| formula | space group | system | functional | remark | result | measured |
|---|---|---|---|---|---|---|
| hexagonal strontium tin oxide (SrSnO₃) | P6₃/mmc | - | r2SCAN, of the electrons alone, at long wavelengths | - | birefringence Δn 0.051; real part of the refractive index 1.939 | - |
| hexagonal NaPd₃B | P6/mmm | (101̄2) face | r2SCAN | - | electron work function 4.0 eV | - |
| Sb4Se3S3 | Pmc21 | - | DD-RSH-CAM with spin-orbit coupling | - | calculated energy band gap 1.4 eV | Sb4Se3S3 (alloy, Pnma): band gap 1.33 eV (nanostructure, optical absorption) |
| tetragonal La₂IrPd₃Ge₄ | P4mm | - | r2SCAN | - | density 9.28 g cm⁻³; energy relative to competing phases 4 meV atom⁻¹; crystal binding energy relative to isolated atoms 5.16 eV atom⁻¹; total density of states (TDOS) at EF 0.55 per eV per atom | - |
| Na2Te4O9 | P-1 | - | HSE06 | - | total magnetic moment per atom 0.0 μ_B/atom | - |
| CaGa2O4 | P21/c | (11-1) surface | r2SCAN | - | surface energy γ 1.2 J/m² | - |
| tetragonal Cu₂HgSiSe₄ | I4̄2m | - | r2SCAN+rVV10 | - | shear modulus 25 GPa; Young's modulus 67 GPa | - |
| rhombohedral KDyTe₂ | R3̄m | (101̄4) face, atoms: as cut | r2SCAN+rVV10 | 4f levels left out | VBM depth below vacuum (semi-local functional) 4.48 eV; CBM depth below vacuum (semi-local functional) 2.93 eV | - |
| wurtz-stannite Ag₂CdSiS₄ | - | - | r2SCAN | - | clamped-ion permittivity ε∞ computed with the r2SCAN functional 5.71 | - |
| monoclinic calcium dihydrogen pyrophosphate (CaH₂P₂O₇) | C2/c | - | r2SCAN | - | bulk modulus B0 51 GPa | - |
| monoclinic Cu₂CdSiTeSe₃ | Cm | - | r2SCAN+rVV10 | - | density 5.61 g cm⁻³; energy relative to competing phases 18 meV atom⁻¹; crystal binding energy relative to isolated atoms 3.51 eV atom⁻¹ | - |
| monoclinic Mg₂Cd₂Te₃Se | C2 | - | r2SCAN | - | formation energy per atom -0.9 eV atom⁻¹ | - |